Computed values

Nb1 Ru9 Ta2 (Cmmm) / DFT-r2SCAN / density of states within about 0.4 eV of the Fermi level: 1.057 states/eV per atom
Li3 O4 V1 (Pmn2_1), neutral Cu interstitial, 32-atom simulation cell / DFT-PBE / calculated widest gap near the Fermi level: 1.873 eV / calculated gap between filled and empty levels: 0.000 eV; vs lab value: undoped Li3 O4 V1 (Pmn21): optical gap = 3.87 eV (single crystal, UV-visible transmission edge)
rutile VO2 (P42/mnm), neutral O interstitial, 24-atom cell, O-rich / DFT-PBE (remark: doubtful: it includes the strain energy of another functional's geometry) / formation energy: 2.6 eV
In3 S1 Se1 Te1 (P3m1), (11-20)-oriented surface, 6.2 Å thick layer / DFT-PBE (remark: doubtful: it includes the strain energy of another functional's geometry) / surface energy: 0.2 J/m2
Pb1 S1 Se2 Sn2 (P-3m1) / DFT-PBE / lowest optical phonon at the zone centre (negative if imaginary): 28.72 cm⁻¹
Hf3 N8 Nb4 Zr1 (P-6m2) / PET-MAD-S 1.6 (machine-learned potential) / elastic Debye temperature: 613.1 K
Al1 Cd1 Ga1 S4 (C2) / DFT-r2SCAN / mean electron effective mass: 0.26 m_e
I3 Pb1 Tl1 (Cmcm) / DFT-PBEsol / calculated band gap: 2.0 eV; vs lab value: band gap = 2.25 eV (single crystal)
Hf1 N4 Sn2 (P2_1/m) / SCAN / mean electron effective mass: 0.31 m_e
Co1 Ni1 Pd1 (P3m1) / DFT-PBE / volume: 13 Å³/atom
C1 Hf1 Mo1 N1 (P3m1), (11-20)-oriented surface, 7.4 Å thick layer / DFT-r2SCAN / work function: 4.1 eV
Al5 As4 P1 (R3m) / PBE+D3 (remark: doubtful: it includes the strain energy of another functional's geometry) / formation energy: -0.5 eV/atom
HfTiAs2Br2 (Pm) / MACE-MPA-0+D3(BJ) (machine-learned potential) (remark: without LO-TO splitting) / highest zone-center phonon frequency: 233 cm-1
ferroelectric NaNO2 / DFT-r2SCAN / lattice constant a: 3.463 Å / lattice constant b: 5.381 Å / lattice constant c: 5.494 Å; vs lab value: a = 3.502, b = 5.379, c = 5.521 Å (30 K, diffraction, on the paper's own axes)
hexagonal FeTe (P63/mmc), (10-10) surface, 7.1 Å film / DFT-PBE / net magnetic moment: 1.1 μB/atom
C2 Hf1 Ti1 (R-3m), (11-20)-oriented surface, 6.3 Å thick layer / DFT (LDA) (remark: doubtful) / density of states within about 0.2 eV of the Fermi level: 0.228 states/eV per atom
Ge2 Si1 Sn1 (R3m) / MACE-MPA-0 (machine-learned potential) / volume: 25 Å³/atom
In2PAs (P-4m2), neutral In-on-As antisite, 32-atom cell, from the pure elements / DFT-PBE / formation energy: 2.3 eV
AlOCl (Pmmn) / DFT (LDA) / volume: 14 Å³/atom; vs lab value: volume = 16.71 Å³/atom (diffraction)
rock-salt YSb, (001)-oriented surface, 6.1 Å thick layer / revPBE (remark: doubtful) / density of states within about 0.2 eV of the Fermi level: 0.089 states/eV per atom
Ge3 N8 Si3 (R3) / DFT-r2SCAN / lattice constant a: 9.366 Å / lattice constant c: 5.750 Å
double perovskite Sr2ZnWO6 (P2_1/c), (010)-oriented surface, 8.5 Å thick layer / DFT-PBE / mean distance to the nearest neighbour: 1.994 Å / distance between the film's outermost nuclei: 8.092 Å / shortest distance between two atoms: 1.792 Å
GeSiO4 (P21), (001) surface, 7.0 Å film / DFT-PBEsol / ionization energy: 8.1 eV
Cu3 In2 O6 Y1 (C2/m) / DFT-PBEsol / mean distance from Y to its 6 nearest neighbours: 2.267 Å / mean distance from In to its 6 nearest neighbours: 2.192 Å